Compound  Symmetry  Case  Theory  Remark  Calculated maximum gap around the Fermi energy [eV]  Calculated gap between the highest occupied and lowest unoccupied levels [eV]  experimental value
rucklidgeite (Bi2PbTe4)  -  neutral hydrogen interstitial, 28-atom supercell  LDA  -  0.478  0.000  Bi2PbTe4 (R-3m): band gap = 0.23 eV (an indirect gap, at 17 K, by angle-resolved photoemission, on a single crystal)
AlInSc2N4  R-3m, No. 166  neutral scandium-on-indium antisite, 32-atom supercell  mBJ  -  2.118  2.118  -
GeSiO4  C2, No. 5  aluminum at the silicon position, site fraction 1/6  GGA-PBEsol  -  3.806  0.000  -
ZnHgMg2O4  Amm2, No. 38  neutral zinc-on-mercury antisite, 32-atom supercell  HSE  -  2.273  2.273  -
cubic AlCs3F6  Fm-3m, No. 225  neutral vacancy on the aluminum sublattice, 40-atom supercell  r2SCAN+D4  -  6.207  0.625  -
Al6PAs5  P3m1  In substituting for Al (site 5 of 6), 1 in 18  GGA-PBEsol  -  1.214  1.214  -
AlGaInAs3  Cm, No. 8  -  HSEsol  -  1.463  1.463  -
Al3GaAs4  Amm2, No. 38  -  r2SCAN+D3(BJ)  -  1.559  1.559  Ga0.25Al0.75As (alloy, F-43m): band gap = 2.0 eV (300 K, indirect, Schottky barrier photoresponse)
Zn3S2Se  P3m1, No. 156  neutral vacancy on the sulfur sublattice (site 2 of 4), 36-atom supercell  PBE+D3  -  1.684  1.684  -
GeSi5N8  Pm, No. 6  neutral vacancy on the nitrogen sublattice (site 2 of 8), 28-atom supercell  GGA-PBE  -  1.142  0.000  -
rutile SnO2  P42/mnm, No. 136  nitrogen at the oxygen position, site fraction 1/16  GGA-PBE  -  0.718  0.718  undoped SnO2 (P42/mnm): band gap = 3.5 eV (approximate)
β-NaS  P63/mmc  neutral S vacancy, 32-atom cell  LAK  -  2.055  2.055  -
MgCd2ZnSe4  P1  -  HSE  -  2.174  2.174  -
Sc2GaAlO6  R3  neutral Al vacancy, 40-atom cell  LAK  -  4.100  0.559  -
TiSnPb2O6  R3m, No. 160  bismuth at the lead position (site 2 of 2), site fraction 1/6  GGA-PBEsol  -  2.522  0.000  -
tetragonal CsHF2  I4/mcm  -  GGA-PBE  -  6.510  6.510  -
thortveitite-type In2Si2O7  -  germanium at the silicon position, site fraction 1/6  GGA-PBEsol  -  2.689  2.689  -
K2PtH6  Fm-3m  neutral H vacancy, 36-atom cell  AM05  -  1.990  0.694  -
4H-SiC  P63mc  Al substituting for Si (site 1 of 2), under +1% of biaxial strain in the (0001) plane, 1 in 16  PBEsol0  -  2.782  0.000  undoped SiC (4H, P63mc): band gap = 3.1 eV (298 K)
GaP  P3m1, No. 156  -  GGA-PBEsol  -  1.281  1.281  GaP (zincblende, F-43m): band gap = 2.27 eV (300 K)
MoWO6  Cmcm, No. 63  -  GGA-PBEsol  -  0.240  0.240  -
Ge2SSe  -  neutral vacancy on the selenium sublattice in a sheet, 32-atom supercell  HSE  -  1.519  1.519  -
Ge4SSe3  -  neutral Se vacancy (site 2 of 3) in a sheet, 32-atom cell  HSE  doubtful: the k-points may have missed a band edge, or a crossing of bands  1.276  1.276  -
MoS2  -  neutral sulfur-on-molybdenum antisite in a sheet, +1.5% in-plane biaxial strain, 36-atom supercell  HSE06@PBE  -  0.884  0.884  -